orthorhombic hafnium germanate (HfGeO4) in Cmmm, No. 65
functional: PBEsol
transverse acoustic velocity vT in polycrystalline form: 3.740 km s⁻¹
elastic Debye temperature θD: 558.0 K

trigonal CaCd2P2 in P-3m1, No. 164, at 6 GPa
functional: PBEsol
relative volume variation: -7.690 %

rhombohedral LuCuO2 in R-3m, No. 166, at 1.5 GPa
functional: PBEsol
electron effective mass m*: 0.64 mₑ

YNbO4 in P2/c
functional: GW (G0W0@PBE)
calculated band gap: 5.06 eV
expt.: YNbO4 (monoclinic fergusonite, C2/c): band gap 4.55 eV (powder, UV-vis diffuse reflectance)

hexagonal InGaO3 in P63/mmc
functional: PET-MAD-S 1.6+D3(BJ) (machine-learned potential)
remark: without LO-TO splitting
highest optical phonon frequency at Γ: 681 cm⁻¹

indium phosphide (InP)
functional: PBE
Poisson's ratio (Voigt–Reuss–Hill average): 0.276
Vickers hardness predicted by an empirical model: 4.731 GPa
longitudinal wave velocity of the polycrystalline aggregate: 4.702 km s⁻¹
transverse acoustic velocity vT in polycrystalline form: 2.616 km s⁻¹
elastic Debye temperature θD: 291.1 K
expt.: Poisson's ratio 0.36, microindentation hardness 435 kgf/mm², longitudinal speed of sound 5.13 km/s (zincblende, 300 K), transverse speed of sound 3.1 km/s, Debye temperature 321 K (zincblende, 300 K)

W4MoN5 in P-6m2, -1% biaxial strain in the (0001) plane
functional: PBEsol
density of states within about 0.2 eV of the Fermi energy: 0.499 states/eV per atom
mean in-plane normal stress in the tension-positive convention: -7.400 GPa

tetragonal Mn6ZnInC2 in P4/mmm, No. 123
functional: PBEsol
ΔEf: -0.05 eV/atom

Chevrel-phase Mo6PbS8, -1.5% biaxial strain in the (0001) plane
functional: PBEsol
unit cell dimension a: 8.950 Å
lattice constant c: 11.54 Å
mass density: 6.466 g/cc
average distance from each atom to its closest neighbor: 2.420 Å
minimum first-shell distance around Mo: 2.371 Å
longest center-to-vertex distance in the Mo coordination polyhedron: 2.763 Å
expt.: unstrained Mo6PbS8 (R-3): a = 9.198, c = 11.442 Å (diffraction); unstrained Mo6PbS8 (Chevrel, R-3): density 6.18 g/cm³

cubic LiCNi3 in Pm-3m, No. 221
functional: AM05
remark: doubtful: it includes the strain energy of another functional's geometry
ΔEf: -0.02 eV/atom

InGaPAs in Pmm2
functional: AM05
remark: without LO-TO splitting
highest optical phonon frequency at Γ: 322 cm⁻¹

orthorhombic TaWAs2 in Pmm2, No. 25, -3.6% biaxial strain in the (100) plane, other dimensions held
functional: PBEsol
remark: without LO-TO splitting
highest optical phonon frequency at Γ: 310 cm⁻¹

tetragonal Cs2NaAuCl6 in I4/mmm, No. 139, +2.4% biaxial strain in the (110) plane
functional: PBE+D3(BJ)
remark: doubtful
hole effective mass mh* harmonically averaged over directions: 2.177 mₑ

trigonal AuCuSn2 in P-3m1, No. 164, -1.5% uniaxial strain along [1-100]
functional: optB88-vdW
density of states within about 0.2 eV of the Fermi energy: 0.321 states/eV per atom

trigonal Ti2SSe3 in P3m1, No. 156
functional: PBE+D3(BJ)
ΔEf: -1.20 eV/atom

tetragonal TiCoCu2 in P4mm, No. 99, at 6 GPa
functional: LDA (VWN)
calculated band gap: 0.00 eV

orthorhombic W2MoReS8 in Pmm2, No. 25, -0.75% uniaxial strain along [100]
functional: GFN1-xTB (tight binding)
remark: doubtful: it relaxed to a cell whose proportions differ from the given one's by over 8%
volume per atom: 17.2 Å3/atom

In3GaAl2N6 in P3m1, +0.75% uniaxial strain along [1-100]
functional: PBEsol
electron effective mass m*: 0.11 mₑ

rhombohedral Cd3HgSe4 in R-3m, No. 166
functional: LDA
density of states within about 0.2 eV of the Fermi energy: 0.418 states/eV per atom

tetragonal CdSiF6 in P4/mmm, No. 123
functional: PBEsol
density of states within about 0.2 eV of the Fermi energy: 0.086 states/eV per atom

hcp platinum in P6_3/mmc, No. 194
functional: MACE-MPA-0 (machine-learned potential)
volume per atom: 15.9 Å3/atom
expt.: Pt (Fm-3m): volume 15.08 Å³/atom (diffraction)

ZrO2 in Pca21
functional: PBEsol
remark: doubtful
electron effective mass m*: 1.82 mₑ

tetragonal MgAg6 in I4/mmm, No. 139, -0.5% uniaxial strain along [100]
functional: PBEsol
calculated band gap: 0.00 eV

rhombohedral BaPbO2 in R-3m, No. 166
functional: r²SCAN+rVV10
K0: 45 GPa